DFT results

PET-OMat-S (machine-learned potential) run on ε-FeSi-type nickel monosilicide, under uniaxial strain of +1% in the [001] direction finished: volume = 11.4 Å^3/atom [expt.: unstrained NiSi (Pnma): volume = 12.09 Å³/atom (diffraction)]
SevenNet-0 (machine-learned potential) run on zirconium oxysulfide in No. 119 finished: volume = 19.9 Å^3/atom [expt.: ZrOS (P213): volume = 15.40 Å³/atom (diffraction)]
PET-MAD-S 1.6 (machine-learned potential) run on CsRbF₂ in No. 166 finished: volume = 24.6 Å^3/atom
PW91 run on Ga₄Al₂PAs₅ in No. 8, +3% (100) biaxial strain finished: volume = 24.4 Å^3/atom
rVV10 run on copper(II) oxide in No. 129 finished: volume = 12.1 Å^3/atom [expt.: CuO (C2/c): volume = 10.13 Å³/atom (diffraction)]
DFT (PBE) run on hcp Ni in P63/mmc, spins alternating (0001) planes finished: volume = 10.9 Å^3/atom [expt.: Ni (Fm-3m): volume = 10.94 Å³/atom (293 K, diffraction)]
rev-vdW-DF2 run on HgCdTe₂ in No. 160 finished: volume = 36.5 Å^3/atom
PET-OMAD-S (machine-learned potential) run on H4PF in P63mc finished: volume = 15.5 Å^3/atom
DFT (PBE) run on HfSiGe₂ in No. 115 finished: volume = 25.4 Å^3/atom
PBE+U run on BaSrNi4O8 in Pmmn finished: volume = 12.8 Å^3/atom
DFT (PBEsol) run on CuInPI in No. 24, +3% (100) biaxial strain finished: volume = 26.8 Å^3/atom
DFT (PBEsol) run on ScBi₂FeO₆ in No. 146, -1.2% (0001) biaxial strain finished: volume = 12.8 Å^3/atom
DFT (PBEsol) run on hexagonal tungsten(VI) oxide in No. 191 finished: volume = 15.0 Å^3/atom [expt.: volume = 14.99 Å³/atom (diffraction)]
PBE+D3(BJ) run on W2S3Te in P-3m1 finished: volume = 19.0 Å^3/atom
vdW-DF-cx run on Hf₂Zr₃Ti₃N₈ in No. 10, -4.5% (001) biaxial strain finished: volume = 10.2 Å^3/atom
r2SCAN meta-GGA run on tantalum metal in No. 229 finished: volume = 18.1 Å^3/atom [expt.: volume = 18.01 Å³/atom (diffraction)]
DFT (PBEsol) run on VTi₃Si₂Ge₂ in No. 6, +1.2% (010) biaxial strain finished: volume = 14.9 Å^3/atom
r²SCAN+D3(BJ) run on SnNbS₄ in No. 156 finished: volume = 21.3 Å^3/atom
PET-MAD-S 1.6 (machine-learned potential) run on ScGaAl₂N₄ in No. 6 finished: volume = 11.6 Å^3/atom
MACE-MPA-0 (machine-learned potential) run on LaHfNO₂ in No. 51 finished: volume = 14.1 Å^3/atom
PBE+D3(BJ) run on Al₈Te₄Se₃S in No. 156, -1.2% (0001) biaxial strain finished: volume = 26.4 Å^3/atom
r2SCAN meta-GGA run on PbGeC₂ in No. 115, under uniaxial strain of -1% in the [110] direction finished: volume = 14.8 Å^3/atom
vdW-DF2 run on IrO2 in P42/mnm finished: volume = 11.6 Å^3/atom [expt.: volume = 10.68 Å³/atom (diffraction)]
r2SCAN meta-GGA run on Ge₂ZrSiO₆ in No. 25 finished: volume = 12.4 Å^3/atom